C$_{20}$H$_{18}$ in C2, #5, biaxial ε$_∥$ = +1.2%, (001) plane by HSE06+D3 → volume 9.0 Å³/atom; vs lab value: unstrained C20H18 (C2): volume 9.16 Å³/atom (130 K, diffraction)
As$_8$Te$_3$ in R$\bar{3}$m, #166, at p = 0.5 GPa by r²SCAN+D3(BJ) → change in volume -1.366 %
Rb$_2$LaReN$_4$ in I$\bar{4}$, #82, at p = 1 GPa by HSE → calculated band gap 2.92 eV
La$_2$NiZrO$_6$ in R$\bar{3}$, #148, constrained to the La$_2$NiTiO$_6$ lattice by HSEsol → largest spin moment on one atom 1.709 μB